| Formula | Symmetry | Case | Method | Remark | Result | measured |
|---|---|---|---|---|---|---|
| (010) Ta2Nb2CN3 surface | C2/m | 6.0 Å film | r²SCAN | - | workfunction 4.1 eV | - |
| PtNiSi2 | Pmn21 | platinum-site iron (Fe_Pt), 25% Fe | LAK | - | electronic DOS in a window of about ±0.4 eV centered on the Fermi energy 0.278 states/eV per atom | - |
| In3AlP4 | P3m1 | - | PET-OMat-S+D3(BJ) (machine-learned potential) | - | volume per atom 24 Å³ per atom | - |
| Li2TaNbO6 | R3 | lithium-site magnesium (Mg_Li) (site 1 of 2), 1 in 8 | GGA-PBE | doubtful | total spin magnetic moment of the cell 0.228 μB; highest spin moment of any atom 0.045 μB | - |
| Mo2Se3Te | P3m1 | neutral selenium monovacancy (V_Se) (site 1 of 3), 24-atom cell | PBE+D3(BJ) | - | average displacement of first-nearest-neighbor atoms away from the defect site -0.036 Å; largest host-atom relaxation distance 0.046 Å | - |
| WPt3 | I4/mmm | - | GGA-PBE | - | ΔHf -0.3 eV per atom | - |
| Li3Sc2AlAs3I3 | P31m | - | GGA-PBE | - | cell parameter a 6.954 Å; c 7.183 Å; volumetric mass density 4.102 g/cm³; average nearest-neighbor distance ⟨dNN⟩ 2.660 Å; smallest interatomic separation 2.438 Å | - |
| (010) Pb2TiSnO6 surface | Amm2 | 12.0 Å film | GGA-PBE | - | calculated band-gap energy 2.1 eV | - |
| ScInAl2N4 | P3m1 | neutral antisite scandium on the aluminum sublattice (Sc_Al) (site 2 of 2), 32-atom cell, from the pure elements | GGA-PBE | doubtful: it includes the strain energy of another functional's geometry | E_f -0.8 eV | - |
| Mg7ZnO8 | P2/m | oxygen-site arsenic (As_O) (site 4 of 4), 1 in 16 | GGA-PBEsol | - | substitutional energy 10.2 eV | - |
| AuGaAl | F-43m | - | PET-OMat-S (machine-learned potential) | - | isotropic aggregate VP 3.464 km/s; polycrystalline shear wave velocity 1.274 km/s; Debye temperature from elastic wave velocities 161.3 K | - |
| Cd2Hg2SeTe3 | R3m | - | r²SCAN+D3(BJ)-ATM | - | calculated highest occupied to lowest unoccupied eigenvalue gap 0.000 eV | - |
| (100) CdZn2Te3 surface | I-4m2 | 4.4 Å film | GGA-PBEsol | - | E_vac − E_CBM 3.2 eV | - |
| Cd3Zn2S3TeSe | P1 | - | GGA-PBEsol | - | volumetric mass density 5.197 g/cm³; average nearest-neighbor distance ⟨dNN⟩ 2.448 Å; cell parameter a 7.052 Å; length of lattice vector b 8.223 Å; c 9.302 Å; average distance d_avg from Se to the 4 nearest atoms 2.589 Å | - |
| GeSi3 | P1 | neutral hydrogen interstitial (H_i), 24-atom cell, Si-rich | GGA-PBE | doubtful: it includes the strain energy of another functional's geometry | E_f 1.6 eV | - |
| ScAlO3 | R32 | oxygen-site fluorine (F_O) (next to 2 Al and 2 Sc), 1 in 24 | r²SCAN | doubtful | total spin magnetic moment of the cell 0.000 μB; highest spin moment of any atom 0.000 μB | - |
| V2CrTa3C6 | P-6 | - | r²SCAN+rVV10 | - | electronic DOS in a window of about ±0.4 eV centered on the Fermi energy 0.471 states/eV per atom; excess enthalpy over a mechanical mixture of P-6 VTaC2 and P-6 CrTaC2 -25.14 meV atom⁻¹ | - |
| 2H-PbI2 | - | 2D slab, 2 layers | DFT-LDA | - | direction-averaged hole mass mh (harmonic mean) 1.602 m₀ | - |
| K2BiSbTe4 | C2/m | - | GGA-PBEsol | - | calculated band-gap energy 0.8 eV | - |
| hcp Ru | P63/mmc | (10-10) surface, 11.6 Å film | GGA-PBEsol | doubtful: it includes the strain energy of another functional's geometry | E_surf 3.4 J/m² | - |
| HfZr2W3N6 | P3 | - | MACE-MPA-0 (machine-learned potential) | - | volume per atom 12 Å³ per atom | - |
| TaTi3Si4 | Pmmm | silicon-site antimony (Sb_Si) (site 2 of 2), 1 in 16 | GGA-PBEsol | - | electronic DOS in a window of about ±0.4 eV centered on the Fermi energy 0.596 states/eV per atom | - |
| Ni | Fm-3m | (001) surface, 5.2 Å film | DFT-LDA | - | electronic DOS in a window of about ±0.2 eV centered on the Fermi energy 1.629 states/eV per atom; spin polarization near EF -79.44 %; highest spin moment of any atom 0.742 μB | - |
| ZrN | - | (10-10) thin film, about 8 Å thick, with Ti for the outermost Zr | GGA-PBE | - | workfunction 3.0 eV | - |
| TiAl3-type VPt3 | - | - | GGA-PBE | doubtful: it includes the strain energy of another functional's geometry | ΔHf -0.4 eV per atom | formation enthalpy -110 kJ/mol (direct synthesis calorimetry at 1473 K) |
| TiRuO4 | P-421m | neutral native oxygen interstitial (O_i), 24-atom cell, from the pure elements | rSCAN | doubtful: it includes the strain energy of another functional's geometry | E_f 2.1 eV | - |
| ScCdInO4 | R3m | - | GGA-PBEsol | - | me* 0.25 m₀ | - |
| (111) 3C-Ag surface | - | 7.2 Å film | GGA-PBE | - | average nearest-neighbor distance ⟨dNN⟩ 2.912 Å; z_max − z_min of the slab's atomic positions 4.739 Å; smallest interatomic separation 2.912 Å | - |
| TiTaAl4 | P2/m | - | DFT-LDA | - | ΔHf -0.4 eV per atom | - |
| MgCdTe2 | R3m | cadmium-site vanadium, 1 in 7 | PBE0 | doubtful | calculated largest energy gap near the Fermi level 2.383 eV; total spin magnetic moment of the cell 3 μB; highest spin moment of any atom 2.618 μB | - |
| (110) LiGe surface | I41/a | 10.5 Å film | GGA-PBE | - | workfunction 3.7 eV | - |
| (100) monoclinic AlNbO4 surface | - | 5.8 Å film | HSE06@PBE | - | ionization potential (IP) 8.8 eV | - |